Calculated properties

| crystal | symmetry | case | method | remark | result | measured |
|---|---|---|---|---|---|---|
| neodymium tritelluride | #63 | - | BEEF-vdW | - | net magnetization 0.77 μ_B/atom | - |
| intermetallic Zr4RuAu | #123 | - | rMS-RPBEl | - | E_f -0.46 eV atom⁻¹ | - |
| Mn2InGe | P4/mmm | - | PBEsol+SOC | - | D(E) averaged from about 0.2 eV below to about 0.2 eV above EF 0.608 states/eV per atom; largest on-site spin moment 1.950 μ_B; maximum on-site orbital magnetic moment (absolute value) 0.023 μ_B | - |
| AlRhH6 | R-3m | - | GGA-PBEsol | - | E_f 0.16 eV atom⁻¹ | - |
| YNbSe4 | C2/c | - | MACE-MPA-0 (machine-learned potential) | - | compression modulus 48 GPa | - |
| Al4GaN2As3 | #119 | pressurized to 12 GPa | r²SCAN | - | volume 15.3 A^3/atom | - |
| intermetallic Ta2NbAl5 | #139 | - | PBEsol+DMFT | - | largest long-lived d-shell local moment in the paramagnetic state 0.100 μ_B; largest unscreened (instantaneous) d-shell local moment 1.720 μ_B; mass enhancement factor 1.039 | - |
| InHBr2 | #140 | - | SG4 | doubtful: it relaxed to a cell whose proportions differ from the given one's by over 8% | compression modulus 16 GPa | - |
| C16H11ClO | #1 | -0.5% (001) biaxial strain | r2SCAN+D3(BJ) | - | unit cell dimension a 3.802 Å; length of lattice vector b 6.400 Å; cell length c 12.14 Å; mass density 1.480 g/cm³; average nearest-neighbour interatomic distance 1.168 Å; shortest Cl nearest-neighbour distance 1.735 Å | C16H11ClO (P1): a = 3.865, b = 6.523, c = 12.17 Å (single crystal, 100 K, single-crystal X-ray diffraction, on the paper's own axes) |
| SrSe2 (strontium selenide) | #15 | - | r²SCAN | - | E_f -1.55 eV atom⁻¹ | - |
| intermetallic Y2Zn2Cd | #127 | - | GGA-PBEsol | - | wavenumber of the lowest-lying optical phonon at the Brillouin zone centre (negative if imaginary) 72.24 cm-1 | - |
| intermetallic UPt2In | #225 | - | MS0 | not the ground state | volume 18.9 A^3/atom | - |
| intermetallic Sc4HfTaCo6 | #139 | - | AM05 | - | net magnetization 0.20 μ_B/atom | - |
| ZrCrNi4Te6 (zirconium chromium nickel telluride) | #6 | - | r2SCAN+rVV10 | doubtful | mass density 6.825 g/cm³; average nearest-neighbour interatomic distance 2.551 Å; unit cell dimension a 7.456 Å; length of lattice vector b 3.827 Å; cell length c 10.14 Å; β (conventional cell) 106.0 degrees | - |
| InGa2Se3 (indium gallium selenide) | #12 | lattice parameters set to InGa2Te3 values | HSE06+D3(BJ) | - | calculated lowest direct band-gap energy E_dir 1.340 eV | - |
| Ti2Rh4Ni2B (titanium rhodium nickel boride) | #139 | - | r²SCAN | - | E_f -0.66 eV atom⁻¹ | - |